Simulation summary

r2SCAN meta-GGA run on Cu2MgSiS4 (space group Cmcm, no. 63) finished: V/N = 19.5 Å^3/atom [experiment: Cu2MgSiS4 (Pmn21): volume = 18.83 Å³/atom (293 K, diffraction)]
PBEsol+DMFT at 600 K, paramagnetic run on triiron tetraoxide (space group I4_1/amd, no. 141), double counting: following, kelvin: 600 finished: PM-phase electronic gap within DMFT = 3.8 eV, largest long-lived local moment of the paramagnet along a single axis from dynamical mean-field theory = 4.8 μ_B, maximum root-mean-square z component of the instantaneous local moment in DMFT = 4.77 μ_B
r2SCAN meta-GGA run on VMn2 (space group I4/mmm, no. 139) finished: ΔE_f = -0.16 eV per atom
DFT (PBE) run on Nb2RuIr (space group I4/mmm) finished: V/N = 16.0 Å^3/atom
r²SCAN+rVV10 run on Th2Os2I (space group P6_3/mmc, no. 194) finished: V/N = 27.8 Å^3/atom
HSE06 with spin-orbit coupling run on alpha-bismuth orthoniobate finished: calculated band-gap energy = 4.09 eV [experiment: band gap = 3.08 eV (powder, diffuse reflectance)]
r2SCAN meta-GGA run on magnesium diboride (space group I4_1/amd, no. 141) finished: theoretical density = 2.72 g/cm^3, E_compound − E_competing phases = 147 meV/atom, crystal binding energy relative to isolated atoms = 4.73 eV per atom, Fermi-level density of states = 0.17 per eV per atom [experiment: MgB2 (P6/mmm): density = 2.57 g/cm³, cohesive energy = 323.3 kcal/mol (derived from formation enthalpy at 298 K)]
DFT (PBE) run on HfRhBi (space group F-43m, no. 216) finished: theoretical density = 12.28 g/cm^3, crystal binding energy relative to isolated atoms = 5.51 eV per atom
r²SCAN+rVV10 run on Si4C12ClF15 (space group P3, no. 143) finished: theoretical density = 2.20 g/cm^3
HSE06 hybrid DFT run on rubidium tin tribromide (space group Pna2_1, no. 33) finished: calculated minimum direct energy gap = 1.70 eV, calculated band gap in the presence of spin-orbit coupling = 1.49 eV
r2SCAN meta-GGA run on Cu4O3 (space group I41/amd) finished: current spin polarization along the optimal direction = 0.0 %, maximal altermagnetic spin-splitting energy = 0.00 eV, average altermagnetic spin splitting = 0.000 eV, E(lowest non-altermagnetic order) − E(lowest altermagnetic order) = -10.8 meV per magnetic atom
r²SCAN+rVV10 run on Na2BaBi2O5 (space group P1, no. 1) finished: net magnetization = 0.00 μB/atom
r2SCAN meta-GGA run on MgCuGa (space group Pnma) finished: ΔE_f = -0.19 eV per atom
r2SCAN meta-GGA run on Na2CoO3 (space group Cc, no. 9) finished: calculated minimum direct energy gap = 1.32 eV
DFT (PBE) run on Ti4B2O3 (space group P-3m1, no. 164) finished: V/N = 9.5 Å^3/atom
the RPA on the volume (on PBEsol's orbitals) run on B2AsP (space group I-42d, no. 122) finished: volume in the random-phase approximation = 12.70 Å^3/atom
r²SCAN+rVV10 run on rock-salt CaTe (space group Fm-3m) finished: calculated minimum direct energy gap = 3.01 eV
DD-r²SCANH with spin-orbit coupling run on ordered Ba0.5Sr0.5I2 (space group P2/m, no. 10) finished: DD-r2SCANH minimum direct gap minus fundamental gap = 0.01 eV
PET-MAD, anharmonic (SCPH), at 300 K (on a structure that the potential relaxed and DFT didn't) run on BaCu2O2 (space group C222, no. 21), temperature: 300 finished: SCPH atomic volume at 300 K using a machine learning interatomic potential = 19.53 Å^3/atom [experiment: BaCu2O2 (I41/amd): volume = 16.48 Å³/atom (diffraction)]
r²SCAN+U run on β-VTeO4 finished: ΔE_f = -1.83 eV per atom
r2SCAN meta-GGA run on cubic Laves phase MgCu2 finished: net magnetization = 0.00 μB/atom
r²SCAN+rVV10 run on BaCu2Se2 (space group I4/mmm) finished: theoretical density = 6.65 g/cm^3, E_compound − E_competing phases = 26 meV/atom, crystal binding energy relative to isolated atoms = 4.21 eV per atom
HSE06 hybrid DFT run on BaCaBe4N4 (space group P4/nbm, no. 125) finished: calculated band-gap energy = 2.73 eV
r2SCAN meta-GGA run on K3RhO3 (space group P-1, no. 2) finished: site magnetic moment (max.) = 0.98 μ_B, saturation magnetisation μ_0M_s = 0.00 T, energy of the lowest non-ferromagnetic order relative to the ferromagnetic state = -4.8 meV per magnetic atom
r²SCAN+D4 run on boron(III) fluoride (space group R-3c, no. 167) finished: ΔE_f = -3.00 eV per atom
r²SCAN+rVV10 run on Ba3AsI3 (space group Pm-3m) finished: V/N = 45.8 Å^3/atom
r2SCAN meta-GGA run on AgMgGaTe3 (space group Cm) finished: theoretical density = 5.08 g/cm^3, E_compound − E_competing phases = 29 meV/atom, crystal binding energy relative to isolated atoms = 2.92 eV per atom
r2SCAN meta-GGA run on LiMn2O4 (space group I41/amd) finished: net magnetization = 1.00 μB/atom
DFT (PBE) run on BaYCo2O5 (space group P4/mmm) finished: ΔE_f = -2.02 eV per atom [experiment: formation enthalpy = -2044 kJ/mol (with 5.018 oxygen atoms per formula unit, at 298 K, by solution calorimetry)]
r²SCAN+rVV10 run on AcRhSi (space group P4/nmm, no. 129) finished: ΔE_f = -0.92 eV per atom
r2SCAN meta-GGA run on CuFe2(CN)3 (space group Cmc2_1, no. 36) finished: theoretical density = 4.09 g/cm^3, crystal binding energy relative to isolated atoms = 5.18 eV per atom, Fermi-level density of states = 0.199 per eV per atom
r2SCAN meta-GGA run on Cr5ReB3 (space group Ima2, no. 46) finished: net magnetization = 0.03 μB/atom